Computed values

Q: What does HSE06 give for Rb2LiBiBr6 in C2/m?
A: The theoretical bandgap energy is 2.0 eV.

Q: What does r2SCAN give for Sc2Be3Zn in P63/mmc?
A: The heat of formation is -0.2 eV atom⁻¹.

Q: What does r2SCAN+rVV10 give for AgSbI4 in P2/m?
A: The ρ is 5.55 g/cm³, the ΔE vs. competing phases is 30 meV per atom and the E_coh per atom is 2.27 eV atom⁻¹.

Task: estimate the r2SCAN result for LuY2Rh3Pb3 in Amm2.
Answer: ρ 11.01 g/cm³, ΔE vs. competing phases 1 meV per atom, E_coh per atom 4.88 eV atom⁻¹ and N(EF) 0.59 per eV per atom

Q: What does r2SCAN give for CaTa3C4 in R-3m?
A: The ρ is 10.80 g/cm³, the ΔE vs. competing phases is 90 meV per atom, the E_coh per atom is 7.54 eV atom⁻¹ and the N(EF) is 0.30 per eV per atom.

Q: What does r2SCAN give for ordered Mg2.5Cd0.5Bi2 in P3m1?
A: The total magnetic moment per atom is 0.0 μB per atom.

As measured, BaSiF6 (R-3m) has a density of 4.279 g/cm³ (listed as specific gravity).
Task: estimate the PBE result for BaSiF6 in F-43m.
Answer: ρ 3.51 g/cm³, ΔE vs. competing phases 21 meV per atom and E_coh per atom 5.17 eV atom⁻¹

Measurements on BaI2 (Pnma) find a volume of 42.18 Å³/atom (diffraction).
Task: estimate the r2SCAN result for orthorhombic barium diiodide in Pnma.
Answer: volume per atom 43 Å³/atom

Q: What does r2SCAN give for KRhP in P4/nmm?
A: The total magnetic moment per atom is 0.0 μB per atom.

Q: What does r2SCAN give for RbLiBeF4 in P31c?
A: The theoretical bandgap energy is 7.8 eV.

Q: What does PBE give for V2Fe7Al3 in I4/mmm?
A: The max. atomic moment is 2.41 Bohr magnetons, the magnetisation μ0M is 0.26 T, the absolute DOS spin polarization at EF is 72 % and the energy gain of the FM state over the most stable alternative spin configuration is 2 meV per magnetic atom.

Q: What does r2SCAN give for CsBiAlF7 in P3?
A: The heat of formation is -3.2 eV atom⁻¹.